Simulation summary

GGA-PBEsol gives HfTi6C2N5 (R3m) (-1.2% biaxial strain in the (0001) plane) a volume of 9.6 Å^3/atom.
r2SCAN meta-GGA predicts that rock-salt cadmium sulphide (No. 225) has a calculated bandgap of 0.73 eV. Experimentally, CdS (P63mc) has a band gap of 2.42 eV.
GGA-PBE gives hexagonal Nb2TaC3 (No. 187) a D(E) averaged from about 0.2 eV below to about 0.2 eV above EF of 0.807 states/eV per atom.
GGA-PBEsol gives monoclinic cadmium metastannate (CdSnO3) (No. 12) a shortest Sn–X distance (X in the first shell) of 1.968 angstrom and a longest center-to-vertex distance in the Sn coordination polyhedron of 2.218 angstrom.
PBE+rVV10L gives monoclinic ordered MoS1.25Se0.25Te0.5 (No. 8) (-1.5% isotropic strain within the (100) plane) a calculated bandgap of 0.54 eV.
GGA-PBE predicts that Ni2GeSi (P21/m) (+1.2% uniaxial strain along [100]) has a D(E) averaged from about 0.2 eV below to about 0.2 eV above EF of 0.297 states/eV per atom.
GGA-PBE gives TeSe (P1) (P1 order with 67% unlike pairs) (remark: doubtful: it includes the strain energy of another functional's geometry) an E_form of 0.02 eV atom⁻¹.
GGA-PBEsol predicts that trigonal ordered YIn0.5Ga0.5O3 (No. 164) (remark: without LO-TO splitting) has a highest phonon wavenumber at q = 0 (without LO–TO splitting) of 646 cm⁻¹.
r2SCAN meta-GGA predicts that Ti3W3Ir2 (Pmm2) has a D(E) averaged from about 0.2 eV below to about 0.2 eV above EF of 0.582 states/eV per atom.
MACE-MPA-0 (machine-learned potential) predicts that monoclinic In2ScBN4 (No. 12) (remark: without LO-TO splitting) has a highest phonon wavenumber at q = 0 (without LO–TO splitting) of 644 cm⁻¹.
PET-MAD-S 1.6+D3(BJ) (machine-learned potential) predicts that tetragonal CdRb2F2Cl2 (No. 123) has a volume of 26.7 Å^3/atom.
PET-OMAD-S+D3(BJ) (machine-learned potential) predicts that rhombohedral BiAsSe2Te (No. 160) has an E_form of -0.16 eV atom⁻¹.
GGA-PBEsol predicts that Sc3InAlN5 (R3m) has a directionally averaged hole effective mass (harmonic mean) of 0.513 m₀.
MACE-MPA-0 (machine-learned potential) gives hexagonal Ni4FeNd (No. 187) (uniaxially strained by -1.2% along [0001]) a ΔE vs. the undeformed cell of 1.261 meV atom⁻¹ and an axial stress under uniaxial loading (tensile positive) of -2.321 GPa.
DFT-LDA predicts that cubic Mg3PH3 (No. 221) (remark: without LO-TO splitting) has a highest phonon wavenumber at q = 0 (without LO–TO splitting) of 629 cm⁻¹.
GGA-PBE gives monoclinic ordered Hg0.25Zn0.75Se (No. 8) (with the lattice vectors of HgZn3S4) (remark: doubtful: the cells may differ in a second way, such as a distortion that only some of them made, so their differences needn't come from the stated change) a conduction-band effective mass of 0.10 m₀.
GGA-PBEsol predicts that cubic BiHgK2F6 (No. 225) has a theoretical density of 4.751 g cm⁻³, an average nearest-neighbor distance ⟨dNN⟩ of 2.481 angstrom, a unit-cell edge length a of 9.440 angstrom and a ⟨d⟩ from the K site to its 12 NNs of 3.340 angstrom.
GW (G0W0@PBE) gives MgO (Fm-3m) a calculated bandgap of 7.35 eV. In the lab, it shows a band gap of 7.8 eV (rock-salt, approximate).
GFN1-xTB (tight binding) gives monoclinic ordered Zr0.25Ti0.75O2 (No. 8) (+1.6% isotropic strain within the (100) plane) a ΔE vs. the undeformed cell of 3.060 meV atom⁻¹ and a mean in-plane normal stress in the tension-positive convention of 2.632 GPa.
SCAN gives tetragonal Co3Ru3WTa (No. 99) (remark: doubtful: it includes the strain energy of another functional's geometry) an E_form of -0.04 eV atom⁻¹.
GGA-PBEsol gives TaNbCN (P3m1) (at 5 GPa) a unit-cell edge length a of 2.993 angstrom, a unit-cell parameter c of 5.417 angstrom, a theoretical density of 11.85 g cm⁻³, an average nearest-neighbor distance ⟨dNN⟩ of 2.187 angstrom, a shortest C–X distance (X in the first shell) of 2.180 angstrom and a longest center-to-vertex distance in the C coordination polyhedron of 2.180 angstrom.
GGA-PBEsol gives cubic strontium chloride (-2% isotropic strain within the (001) plane) a calculated minimum direct band gap of 5.240 eV. Measurements on unstrained SrCl2 (Fm-3m) find a band gap of 7.5 eV.
SevenNet-l3i5 (machine-learned potential) gives tetragonal ordered PbZr0.5Ti0.5O3 (No. 123) (remark: without LO-TO splitting) a highest phonon wavenumber at q = 0 (without LO–TO splitting) of 764 cm⁻¹.
GGA-PBE gives tetragonal CuSn (No. 123) (with the lattice vectors of AlCu) a D(E) averaged from about 0.2 eV below to about 0.2 eV above EF of 0.325 states/eV per atom, an avg. Fermi velocity vF of 13.01 10⁵ m/s, a Voigt–Reuss–Hill shear modulus of 26.74 GPa, an isotropic Young's modulus in the Voigt–Reuss–Hill (VRH) scheme of 77.90 GPa, a C11 of 343.4 GPa and a C12 of 259.3 GPa.